BaSrHfTiO6 (Cm) was studied in MACE-MPA-0 (machine-learned potential), where its E_form equals -3.38 eV per atom.
Within SevenNet-0 (machine-learned potential), SrPbZrHfO₆ (I-4) is found to have an E_form of -2.94 eV per atom.
B2 CoGa was studied in PBEsol (remark: doubtful: it includes the strain energy of another functional's geometry), where its E_form equals -0.32 eV per atom. Measurements on CoGa (Pm-3m) find a formation enthalpy of -71 kJ/mol (B2).
W₄Re (R-3m) was studied in MACE-MPA-0 (machine-learned potential), where its E_form equals 0.04 eV per atom.
Within MACE-MPA-0 (machine-learned potential), Mg₃ZnSi₄O₁₂ (C2) is found to have an E_form of -2.83 eV per atom.
TaTe₄ (tantalum tetratelluride) (P4/mcc) was studied in PET-OMAD-S (machine-learned potential), where its E_form equals -0.26 eV per atom.
Mg₃ZnSi₄N₈ (R-3m) was studied in PBEsol (remark: doubtful: it includes the strain energy of another functional's geometry), where its E_form equals -1.13 eV per atom.
Within SCAN, a two-dimensional structure of In₅GaSe₆ (remark: doubtful: it includes the strain energy of another functional's geometry) is found to have an E_form of -0.60 eV per atom.
Ba₂SnPbO₆ (Fm-3m) was studied in PBE (remark: doubtful: it includes the strain energy of another functional's geometry), where its E_form equals -1.90 eV per atom.
Within MACE-MPA-0 (machine-learned potential), NbVN2 (Pmm2) is found to have an E_form of -0.92 eV per atom.
LiSbSe2 (P4/nmm) was studied in r2SCAN+D3(BJ) (remark: doubtful: it includes the strain energy of another functional's geometry), where its E_form equals -0.70 eV per atom.
A two-dimensional structure of HfTaSe₄ (C2/m) (1 ML) was studied in PBE+D3(BJ), where its E_form equals -0.91 eV per atom.
PbSiO₃ (lead metasilicate) (Pm-3m) was studied in MS2 (remark: doubtful: it includes the strain energy of another functional's geometry), where its E_form equals -1.97 eV per atom. In experiments on PbSiO3 (α), the formation enthalpy is -1147.1 kJ/mol (298 K).
Within PBE, Hf₄TiSnSi₂O₁₆ (P-4m2) is found to have an E_form of -2.94 eV per atom.
Within PBEsol, Ta₂W₂Mo (Cm) is found to have an E_form of -0.09 eV per atom.
Al₃N₂P (Imm2) was studied in MACE-MPA-0+D3(BJ) (machine-learned potential), where its E_form equals -1.09 eV per atom.
Ta₃NbAs₄P₄ (Cm) was studied in LDA (remark: doubtful: it includes the strain energy of another functional's geometry), where its E_form equals -0.64 eV per atom.
Y₂AlGaO₆ (R-3) was studied in PBEsol, where its E_form equals -3.11 eV per atom.
WMoSe₄ (Pmmn) was studied in r2SCAN+D3(BJ)-ATM, where its E_form equals -0.69 eV per atom.
PdNi (P-6m2) was studied in PBEsol, where its E_form equals 0.10 eV per atom.
Within PBE, Zn2SnGeO6 (R3) is found to have an E_form of -1.51 eV per atom.
Within LDA, CdSn₅O₆ (Pmm2) (remark: doubtful: it includes the strain energy of another functional's geometry) is found to have an E_form of -1.51 eV per atom.
GeSiO₄ (P2/c) was studied in MACE-MPA-0 (machine-learned potential), where its E_form equals -2.24 eV per atom.
CdZnO₂ (P3m1) was studied in PBE (remark: doubtful: it includes the strain energy of another functional's geometry), where its E_form equals -1.16 eV per atom.
LaCeO₂Te (I4mm) was studied in PBE, where its E_form equals -2.88 eV per atom.
Within PBE, Sn3Ge3Si4 (R3m) (remark: doubtful: it includes the strain energy of another functional's geometry) is found to have an E_form of 0.11 eV per atom.
A two-dimensional structure of BiSb₃Te₆ (Cm) (1 ML) was studied in PBEsol+D3 (remark: doubtful: it includes the strain energy of another functional's geometry), where its E_form equals -0.05 eV per atom.
Within PET-OMat-S (machine-learned potential), IrNiSi (P-62m) is found to have an E_form of -0.52 eV per atom.
Within PBE, CdZnTe2 (R3m) is found to have an E_form of -0.44 eV per atom.
WHfO₄ (Pmmm) was studied in r2SCAN (remark: doubtful), where its E_form equals -2.79 eV per atom.
Within PBE+D3(BJ), HfZrAs2Br2 (P2/m) is found to have an E_form of -0.92 eV per atom.
Within RPBE+D3, LiZnN (lithium zinc nitride) (F-43m) (remark: doubtful: it includes the strain energy of another functional's geometry) is found to have an E_form of -0.31 eV per atom. Measurements on LiZnN (F-43m) find a formation enthalpy of -137 kJ/mol (powder, high-temperature oxide melt drop solution calorimetry).